Computed values

In (I4/mmm), -0.8% uniaxial strain along [110]; DFT (r2SCAN); volume 26.2 Å³ per atom; vs observed: unstrained In (I4/mmm): volume 26.02 Å³/atom (diffraction)
Sr₂BN₂I (R3̄m, No. 166); DFT-PBEsol; electron effective mass 0.37 electron masses
Ca2RuZn3 (R-3m); SG4; calculated band gap 0.00 eV
GeSi₆C (R3m, No. 160); BEEF-vdW; volume 18.5 Å³ per atom
La₂Cd₄Zn₂GaSn (C222, No. 21); DFT (r2SCAN) (remark: without LO-TO splitting); highest zone-center phonon 194 cm⁻¹
CeCuGe (P63/mmc), -1.6% biaxial strain in the (0001) plane; AM05; magnetic moment 0.32 μB per atom; vs observed: unstrained CeCuGe (P63/mmc): saturation moment per atom 0.4 μB (powder, 4.2 K, magnetization to 35 T extrapolated to zero field)
iron metagermanate (Pmma, No. 51), cell parameters taken from CuGeO₃; rVV10; magnetic moment 0.81 μB per atom
Ga₂Al₂PBi₃ (Amm2, No. 38); DFT-PBEsol; elastic Debye temperature 206.7 K